DFT results

We ran PBE+D3 on ordered AlSb0.25As0.75 in P-43m, no. 215 (remark: without LO-TO splitting) and found that its maximum zone-center phonon frequency (no LO-TO splitting) is 386 1/cm.
We ran PET-OMAD-S (machine-learned potential) on C2Mo3V in Pc, no. 7 (remark: without LO-TO splitting) and found that its maximum zone-center phonon frequency (no LO-TO splitting) is 724 1/cm.
When ZnGeN2 in R3m is calculated with PET-OMAD-S (machine-learned potential) (remark: without LO-TO splitting), the maximum zone-center phonon frequency (no LO-TO splitting) is 762 1/cm. As measured, ZnGeN2 (Pna21) has a highest zone-centre phonon of 785.9 cm⁻¹ (single crystal, polarized micro-Raman).
We ran GFN1-xTB (tight binding) on boron nitride in P-6m2, no. 187 (remark: without LO-TO splitting) and found that its maximum zone-center phonon frequency (no LO-TO splitting) is 1255 1/cm. In the lab, BN (hexagonal, AA' stacking, P63/mmc) shows a highest zone-centre phonon of 1366 cm⁻¹ (Raman spectroscopy).